Experiment gives MgSiN2 (wurtzite-type superstructure, orthorhombic, Pna21) a band gap of 5.6 eV (powder, X-ray absorption and emission spectroscopy). HSEsol predicts that MgSiN$_{2}$ in P3m1, no. 156 has a calculated band gap of 2.9 eV.

r2SCAN predicts that WSiC$_{2}$ in Pm, no. 6 has a calculated band gap of 0.0 eV.

PBE gives AgCuAl$_{6}$ in P4/mmm, no. 123 (under biaxial strain of -0.8% in the (001) plane) a calculated band gap of 0.0 eV.

PBEsol gives InGa$_{3}$Al$_{2}$N$_{6}$ in P$\bar{4}$m2, no. 115 (under biaxial strain of -1.5% in the (110) plane) a calculated band gap of 1.4 eV.

HSE06@PBE predicts that GeSiN$_{2}$O in Cm, no. 8 (+1% [010] uniaxial strain) has a calculated band gap of 4.9 eV.

rev-vdW-DF2 predicts that WCr$_{3}$O$_{12}$ in Pm, no. 6 has a calculated band gap of 1.1 eV.

r2SCAN predicts that Nb4CN3 in P3m1 (-2.25% biaxial strain in the (0001) plane) has a calculated band gap of 0.0 eV.

PBE gives In$_{2}$Ga$_{4}$As$_{5}$Sb in P3m1, no. 156 (+1% [11$\bar{2}$0] uniaxial strain) a calculated band gap of 0.0 eV.

Measurements on SnO2 (rutile, P42/mnm) find a band gap of 3.8 eV (powder, UV-vis-NIR diffuse reflectance). r2SCAN predicts that SnO$_{2}$ in P3$_{2}$21, no. 154 has a calculated band gap of 2.3 eV.

optB88-vdW gives Ca2BiTaO6 in I4/m (at 4 GPa) a calculated band gap of 2.4 eV.

HSE06 gives ordered Cd$_{0.5}$Hg$_{0.5}$Te in P3m1, no. 156 ((0001) biaxial strain, ε$_{∥}$ = +2%, ε$_{⊥}$ = 0) a calculated band gap of 0.3 eV.

mBJ predicts that GeSi$_{5}$ in Cm, no. 8 has a calculated band gap of 1.0 eV.

WC gives Tl$_{2}$CdGeTe$_{4}$ in I$\bar{4}$2m, no. 121 (+2% strain along the [001] axis, no transverse cell relaxation) a calculated band gap of 0.0 eV.

LDA+U gives Cu$_{2}$CdSiO$_{4}$ in P$\bar{3}$m1, no. 164 (at the lattice parameters of Cu$_{2}$CdGeO$_{4}$) a calculated band gap of 0.0 eV.

PBE gives TaNbCN in P$\bar{6}$, no. 174 (+1% [0001] uniaxial strain) a calculated band gap of 0.0 eV.

HSE06 predicts that AuCuO in Cmme, no. 67 (under 6 GPa) has a calculated band gap of 0.9 eV.

HSE06@PBE predicts that AlBN$_{2}$ in Pmc2$_{1}$, no. 26 has a calculated band gap of 5.5 eV.

Experimentally, unstrained Y2O3 (cubic, Ia-3) has a band gap of 5.6 eV. HSEsol gives Y$_{2}$O$_{3}$ in P4$_{2}$/mcm, no. 132 (at the lattice parameters of Bi$_{2}$O$_{3}$) a calculated band gap of 1.7 eV.

vdW-DF-C09 gives rhombohedral BiAlO$_{3}$ in R3c, no. 161 a calculated band gap of 2.5 eV.

Experimentally, unstrained BaSnO3 (cubic perovskite, Pm-3m) has a band gap of 2.95 eV (single crystal, optical transmission). HSE06@PBE gives cubic BaSnO$_{3}$ in Pm$\bar{3}$m, no. 221 (under biaxial strain of +2% in the (111) plane) a calculated band gap of 2.2 eV.

HSE06 gives Sr$_{2}$HfZrO$_{6}$ in I4/m, no. 87 ((110) biaxial strain, ε$_{∥}$ = -3%, ε$_{⊥}$ = 0) a calculated band gap of 5.5 eV.

PBE gives CdBiS$_{2}$Cl in Pnma, no. 62 a calculated band gap of 2.0 eV.

PBEsol gives Y$_{2}$GeO$_{5}$ in C2/c, no. 15 a calculated band gap of 4.1 eV.

PBE0@PBE gives Al$_{3}$As$_{2}$Sb in P3m1, no. 156 a calculated band gap of 1.7 eV.